Computed values

Calculations on NbSbO4 [Pna21] with HSE06, corrected for spin-orbit coupling yield a ΔEf of -2.15 eV/atom.
With r²SCAN, we obtain for K3Cr2P3S12 [No. 14] a ΔEf of -0.90 eV/atom.
With RPBE, we obtain for PbCu2O2 [No. 15] a ΔEf of -0.61 eV/atom.
Calculations on A15 Nb3Pb [Pm-3n] with OFR2 yield a ΔEf of 0.05 eV/atom. In experiments on it, the formation enthalpy is -41.6 kJ/mol (high-temperature direct synthesis calorimetry).
Calculations on LiLuF4 [I41/a] with r2SCAN0 yield a ΔEf of -4.12 eV/atom.
With HSE06, corrected for spin-orbit coupling, we obtain for filled skutterudite CaFe4Sb12 a ΔEf of -0.04 eV/atom.
Calculations on pentaniobium trisilicide (Nb5Si3) [No. 140] with r2SCANh yield a ΔEf of -0.80 eV/atom. As measured, it has a formation enthalpy of -452.2 kJ/mol, or -0.5858 eV/atom.
With B3LYP, we obtain for Ta4AlC3 [P63/mmc] a ΔEf of -0.63 eV/atom.
With GGA-PBEsol, we obtain for L12 LuPt3 [Pm-3m] a ΔEf of -1.04 eV/atom.
With r2SCAN+D3, we obtain for Cs2AgF4 [Cmce] a ΔEf of -2.34 eV/atom.
Calculations on NaBaP3O9 [No. 19] with LDA yield a ΔEf of -2.74 eV/atom.
With AM05, we obtain for LaCu2 [No. 191] a ΔEf of -0.15 eV/atom.
With LAK, we obtain for hexagonal lanthana [No. 164] a ΔEf of -3.69 eV/atom. Measurements on it find a formation enthalpy of -1790 kJ/mol (298 K, thermochemical tables).
With LAK, we obtain for Magnéli phase tetratitanium heptoxide a ΔEf of -3.29 eV/atom. In the lab, Ti4O7 (P-1) shows a formation enthalpy of -3404.5 kJ/mol, or -3.2078 eV/atom (single crystal, 298.15 K, 3rd law equilibria).
Calculations on ZrGeTe4 [Cmc21] with SCAN yield a ΔEf of -0.56 eV/atom.
With RPBE, we obtain for Rb2In2(Te4O10)(TeO3)2 [P-1] a ΔEf of -1.13 eV/atom.
Calculations on alpha-ZrCr2 with r²SCAN yield a ΔEf of 0.12 eV/atom.
Calculations on chalcopyrite copper aluminum ditelluride with GGA-PBEsol yield a ΔEf of -0.29 eV/atom.
Calculations on NaV2O5 [No. 59] with GGA-PBE yield a ΔEf of -2.36 eV/atom.
Calculations on GaBr3 [P21/c] with r2SCAN-L yield a ΔEf of -0.88 eV/atom. When GaBr3 (phase not stated) is measured, the formation enthalpy is -92.4 kcal/mol (298 K).
With MS2, we obtain for Pd2MnSn [Fm-3m] a ΔEf of -0.50 eV/atom.
Calculations on Ba3Ta2Se9 [P21/c] with r2SCANh yield a ΔEf of -1.55 eV/atom.
Calculations on PdH [Fm-3m] with r²SCAN yield a ΔEf of -0.06 eV/atom.
With vdW-DF3-opt2, we obtain for Bi2Mo2O9 [P21/c] a ΔEf of -1.88 eV/atom.
Calculations on BaZnP2O7 [P-1] with GGA-PBE yield a ΔEf of -2.38 eV/atom.
Calculations on β-gallium(II) sulfide with HSEsol yield a ΔEf of -0.76 eV/atom. When GaS (P63/mmc) is measured, the formation enthalpy is -46.4 kcal/mol (298 K, combustion calorimetry).
With r²SCAN, we obtain for orthorhombic BaBr2 [Pnma] a ΔEf of -2.55 eV/atom. Experimentally, BaBr2 (Pnma) has a formation enthalpy of -750 kJ/mol.
Calculations on Cu2O(SO4) [C2/m] with PBE0 yield a ΔEf of -1.09 eV/atom. In the lab, it shows a formation enthalpy of -927.6 kJ/mol, or -1.202 eV/atom (298 K).
Calculations on GdIr2 [Fd-3m] with HSE06+D3 yield a ΔEf of -0.86 eV/atom. When it is measured, the formation enthalpy is -0.71 eV/atom (powder, direct synthesis calorimetry).
With GGA-PBE, we obtain for potassium hydroxide (KOH) [No. 14] a ΔEf of -1.32 eV/atom. In the lab, KOH (P21/m) shows a formation enthalpy of -424.7 kJ/mol (298 K).
With r2SCAN0, we obtain for KClO4 [Pnma] a ΔEf of -0.70 eV/atom. In experiments on it, the formation enthalpy is -433.5 kJ/mol (orthorhombic, 298 K).
Calculations on γ-Ni31Si12 with rev-vdW-DF2 yield a ΔEf of -0.48 eV/atom. Experiment gives Ni31Si12 (P321) a formation enthalpy of -1850 kJ/mol.